VO (space group #194) was studied in r²SCAN, where its maximum on-site magnetic moment equals 1.55 Bohr magnetons and its magnetization equals 1.19 T.

Within r2SCAN+rVV10, NiKAsO4 (space group #148) is found to have a maximum on-site magnetic moment of 1.66 Bohr magnetons, a magnetization of 0.00 T and an energy by which FM order is favored over the best competing order of -8 meV per magnetic atom. In experiments on it, the ordered moment is 1.8 μB (for Ni, neutron powder diffraction).